Computed values

crystal	space group	case	functional	remark	result	experiment
rhombohedral La₂GeI₂	R3̄m	-	LDA (VWN)	-	me* 0.35 m0	-
Na3AuO	Pm-3m	-	PBEsol	without LO-TO splitting	highest-frequency Γ mode without LO–TO splitting 370 cm⁻¹	-
hcp Au	P63/mmc	-	optB88-vdW	-	atomic volume 19 Å3/atom	volume = 17.77 Å³/atom (diffraction)
monoclinic Lu₂Ru₃Fe₃Si₄	P2/m	-	vdW-DF-cx	-	theoretical Eg 0.0 eV	-
orthorhombic ordered MnSe₀.₅Te₀.₅	C222	-1% uniaxial deformation along [001]	PBEsol	-	atomic volume 26 Å3/atom	-
Li2O	Fm-3m	-	LDA	-	theoretical smallest valence-to-conduction band gap at the same k-point 5.875 eV	-
cubic VPtSi	F4̄3m	using the VRuSi cell parameters	SCAN	-	average DOS within approximately ±0.2 eV of the Fermi level 0.505 states/eV per atom; average Fermi velocity 2.397 10⁵ m/s; spin polarisation of the electronic states near the Fermi level 100 %; highest spin moment of any atom 1.009 μB	-
GeSi4	R3m	+3% uniaxial strain along [0001], other dimensions held	GFN1-xTB (tight binding)	-	me* 0.36 m0	-
MgZnCl4	-	sheet	MS2	-	electron affinity χ 2.6 eV	-
hexagonal VTiC₂	P6̄m2	-	MACE-MPA-0 (machine-learned potential)	-	formation energy per atom -0.6 eV atom⁻¹	-
In2SbBi	P4mm	at 6 GPa	optB86b-vdW	-	total DOS at the Fermi energy 0.380 states/eV per atom	-
trigonal Ag₅InBiO₆	P312	-	MACE-MPA-0 (machine-learned potential)	-	bulk modulus 79 GPa	-